monoclinic barium plumbate (C2/m), at the lattice parameters of SrPbO3
functional: HSE
theoretical band-gap energy: 2.34 eV

delafossite YCuO2 (R-3m), +2% uniaxial strain along [11-20], other dimensions held
functional: r²SCAN+D3(BJ)
theoretical band-gap energy: 2.87 eV
experiment: unstrained YCuO2 (phase not stated): optical gap 3.5 eV

Ir2AuZn4 (Cmmm)
functional: r²SCAN+SOC
theoretical band-gap energy: 0.00 eV

As2 C1 Ca1 (R-3m)
functional: PBE0@PBE
theoretical band-gap energy: 1.74 eV

cesium ozonide (P2_1)
functional: HSE
theoretical band-gap energy: 0.00 eV

Mo2 Ta1 (Fd-3m)
functional: HISS
theoretical band-gap energy: 0.00 eV

Ge2 Si3 Sn1 (Imm2)
functional: HISS
theoretical band-gap energy: 1.04 eV

Sb2S2Se (R-3m), at 3 GPa
functional: LDA
theoretical band-gap energy: 0.00 eV
experiment: Sb2S2Se (alloy, Pnma): band gap 1.42 eV (film, optical transmission)

HfThSi2O8 (I-4m2)
functional: DD-PBE0
theoretical band-gap energy: 7.27 eV

Mo3As2P (P-62c)
functional: r²SCAN+rVV10
theoretical band-gap energy: 0.00 eV

Sn1 Ta2 (I4/mmm)
functional: GGA-PBEsol
theoretical band-gap energy: 0.00 eV

La2Y2Pt2O (I4/mmm)
functional: HSE
theoretical band-gap energy: 0.00 eV

Lu5ScTaO12 (P1)
functional: HSE
theoretical band-gap energy: 0.00 eV

La3 P1 S2 (Immm)
functional: MS1
theoretical band-gap energy: 0.00 eV

C3 Ta2 Ti2 (C2/m)
functional: HSE
theoretical band-gap energy: 0.00 eV

Ge1 La2 Mo1 O8 (I-4)
functional: r²SCAN
theoretical band-gap energy: 2.85 eV

Ag3 Na1 Se4 Zr1 (P-43m), biaxially strained by +1% in the (111) plane
functional: r²SCAN
theoretical band-gap energy: 1.56 eV

As1 Au3 (Pm-3m)
functional: HSE
theoretical band-gap energy: 1.25 eV

SnPtS2Se2 (P-3m1)
functional: r²SCAN+rVV10
theoretical band-gap energy: 0.44 eV

nickel diantimonide (Fm-3m)
functional: HSEsol
theoretical band-gap energy: 0.00 eV

9R-barium ruthenate (R-3m), under uniaxial strain of -3.6% in the [11-20] direction
functional: LDA
theoretical band-gap energy: 0.00 eV

SrLa (P-3m1)
functional: HSE
theoretical band-gap energy: 0.00 eV

Ga1 In2 S3 Sc6 (C2/m)
functional: HSE
theoretical band-gap energy: 0.00 eV

Ba2 Cu1 Ni1 O4 (C2/m), biaxially strained by -2% in the (001) plane
functional: optB88-vdW
theoretical band-gap energy: 0.26 eV